Simulation summary

| crystal | space group | case | expt. | method | remark | result |
|---|---|---|---|---|---|---|
| F6 Ge1 Ir1 | P-3 | - | - | r2SCAN meta-GGA | doubtful: the cells may differ in a second way, such as a distortion that only some of them made, so their differences needn't come from the stated change | ΔE relative to the R-3 configuration -63.88 meV/atom |
| La3 Pd8 Zr3 | R3 | - | - | DFT (PBEsol) | - | formation energy from the elements -0.68 eV atom⁻¹ |
| Ag1 Cu5 P1 | P4/mmm | +6.75% shear deformation between [110] and [001] | - | r2SCAN meta-GGA | - | mean NN distance 2.380 Å; min. Cu–1NN distance 2.293 Å; maximum distance from Cu to its first-shell neighbors 3.107 Å |
| C7H5FO2 | P2_1 | - | - | DD-r2SCANH | - | calculated E_gap 4.70 eV |
| ordered PbSnSe0.5S1.5 | Cmmm | uniaxial strain ∥ [001]: +1% | - | r2SCAN meta-GGA | - | unit-cell edge length a 8.360 Å; lattice parameter b 11.90 Å; c-axis lattice parameter 4.244 Å; calculated density 6.503 g cm⁻³; mean NN distance 2.956 Å; min. Se–1NN distance 3.013 Å |
| Co5 Fe3 Pd2 | P3m1 | - | - | DFT (PBEsol) | - | net spin moment 1.66 Bohr magnetons per atom |
| γ-MoC | - | uniaxial strain ∥ [1-100]: -1% | - | r2SCAN meta-GGA | - | N(E) within ~0.2 eV of EF 0.195 states/eV per atom; mean magnitude of the group velocity on the Fermi surface 5.825 10⁵ m/s; strain-induced change in total energy 1.906 meV/atom; axial stress under uniaxial loading (tensile positive) -5.946 GPa |
| Fe15 Pt1 | Pm-3m | - | - | DFT (PBEsol) | - | net spin moment 2.22 Bohr magnetons per atom |
| O2 S1 | Aea2 | uniaxial strain ∥ [010]: +2% | O2 S1 (Aea2): a = 6.07, b = 5.94, c = 6.14 Å (143 K, diffraction, on the paper's own axes); unstrained O2 S1 (phase not stated): density = 1.928 g/cm³ (82 K) | HSE06+D3 | - | unit-cell edge length a 6.054 Å; lattice parameter b 6.074 Å; c-axis lattice parameter 6.261 Å; calculated density 1.848 g cm⁻³; mean NN distance 1.423 Å; min. S–1NN distance 1.423 Å |
| ordered Cs1.5Rb1.5Bi | P3m1 | - | - | DFT (PBEsol) | - | V/N 52.7 Å³/atom |
| Hf2TaS2Se4 | P3m1 | +0.8% uniaxial strain along [0001] | - | HSE06 hybrid DFT | - | calculated E_gap 0.00 eV |
| BaLuAgS3 | Cmcm | -0.5% biaxial strain in the (001) plane | - | DFT (PBEsol) | - | reciprocal of the direction-averaged inverse hole effective mass 0.514 mₑ |
| Co1 Ta1 | Immm | - | - | rSCAN | - | N(E) within ~0.2 eV of EF 0.723 states/eV per atom |
| Nb1 Ta2 V4 W2 | C2/m | - | - | BLYP | - | N(E) within ~0.2 eV of EF 1.300 states/eV per atom |
| Cu6 Nb1 Ti2 | P6/mmm | - | - | DFT (PBEsol) | - | N(E) within ~0.2 eV of EF 0.545 states/eV per atom |
| Hf1 O6 Ta1 Zr1 | Cmcm | - | - | MVS | - | N(E) within ~0.4 eV of EF 0.542 states/eV per atom |
| Cd1 Cl6 Cs1 Sc1 | P312 | - | - | MS2 | - | calculated direct gap Eg,dir 4.181 eV |
| KLi2LaBr6 | R3 | - | - | r2SCAN meta-GGA | - | V/N 30.4 Å³/atom |
| In3SiN | Cmcm | - | - | DFT (PBEsol) | - | formation energy from the elements 0.35 eV atom⁻¹ |
| C3 Si2 | Imma | under biaxial strain of +0.8% in the (010) plane | - | r2SCAN+D3(BJ)-ATM | - | V/N 11.2 Å³/atom |
| Al2 Au1 Cu1 Se4 | I-4 | at 1 GPa | - | HSE06 hybrid DFT | - | unit-cell edge length a 5.728 Å; c-axis lattice parameter 11.07 Å; calculated density 5.764 g cm⁻³; mean NN distance 2.422 Å; min. Au–1NN distance 2.592 Å; maximum distance from Au to its first-shell neighbors 2.592 Å |
| orthorhombic SiSe2 | Ibam | under biaxial strain of -1.5% in the (001) plane | SiSe2 (Ibam): a = 5.76, b = 6.03, c = 9.76 Å (diffraction, on the paper's own axes); unstrained SiSe2 (Ibam): density = 3.65 g/cm³ | r2SCAN+D3(BJ) | - | unit-cell edge length a 5.855 Å; lattice parameter b 9.523 Å; c-axis lattice parameter 5.843 Å; calculated density 3.793 g cm⁻³; mean NN distance 2.280 Å; min. Si–1NN distance 2.280 Å |
| In1 O4 Ta1 | C2 | - | - | SCAN+rVV10 | doubtful: it includes the strain energy of another functional's geometry | formation energy from the elements -2.64 eV atom⁻¹ |
| ordered CdS0.25Te0.75 | R3m | - | - | MACE-MPA-0 (machine-learned potential) | - | formation energy from the elements -0.49 eV atom⁻¹ |